We ran HSE06 on LaAu2Sn2 (space group I4/mmm, No. 139) (at the lattice parameters of LaAu2Ge2) and found that its lowest zone-centre optic mode frequency (negative when imaginary) is -47.09 cm^-1. When Si0.75Ge0.25 (diamond-type random alloy, Fd-3m) is measured, the highest zone-centre phonon is 502 cm⁻¹ (film, 300 K, Raman scattering). When GeSi3 (space group P2/m) is calculated with PBEsol (remark: without LO-TO splitting), the ω_max(Γ) is 495 cm^-1. In the lab, unstrained YNbO4 (C2/c) shows a band gap of 4.1 eV. We ran mTASK on tetragonal yttrium orthoniobate (space group I41/a, No. 88) (ε_[001] = +0.75%, uniaxial) and found that its calculated bandgap energy is 5.14 eV. When Mn2CoZn (space group P4mm, No. 99) (-1.5% (100) biaxial strain) is calculated with mBEEF, the net magnetic moment μ is 2.24 μB/atom.